Computed values

When CsBaSF (P4/nmm, tetragonal) is calculated with r²SCAN, the volume is 30.8 Å³ per atom.
When Sr₃MnN₃H (P6₃/m, hexagonal) is calculated with r²SCAN, the volume is 16.4 Å³ per atom.
When KFeTi₂O₆ (Immm, orthorhombic) is calculated with r²SCAN, the volume is 13.4 Å³ per atom.
In the lab, NaYS2 (R-3m) shows a volume of 22.49 Å³/atom (302 K, diffraction). When sodium yttrium sulfide (R3̄m, rhombohedral) is calculated with r2SCAN+rVV10, the volume is 22.3 Å³ per atom.